1. ordered InTe0.5Se0.5 in R3m: PBE+D3(BJ) average volume per atom 32.3 Å^3/atom
2. ordered AlP0.25As0.5Sb0.25 in P3m1, on the lattice of Ga4PAs2Sb: HSE calculated E_g 1.29 eV
3. Al3BN4 in P-43m: GGA-PBE hole effective mass (harmonic mean over directions) 0.770 m_e
4. InTe in R3m, +1.2% biaxial strain in the (0001) plane: PET-OMAD-S+D3(BJ) (machine-learned potential) average volume per atom 33.1 Å^3/atom [lab value: unstrained InTe (Fm-3m): volume = 29.22 Å³/atom (diffraction)]
5. Sn2LaNaO6 in I-42m: rev-vdW-DF2 m_e* 0.30 m_e
6. Hf2GeSiTe8 in Pmmm: GGA-PBE average volume per atom 31.7 Å^3/atom
7. LaYGa2O6 in P4/mmm, on the lattice of LaYAl2O6: GGA-PBE incompressibility 261 GPa
8. NbTaCN in Cm, at 6 GPa: r²SCAN calculated E_g 0.00 eV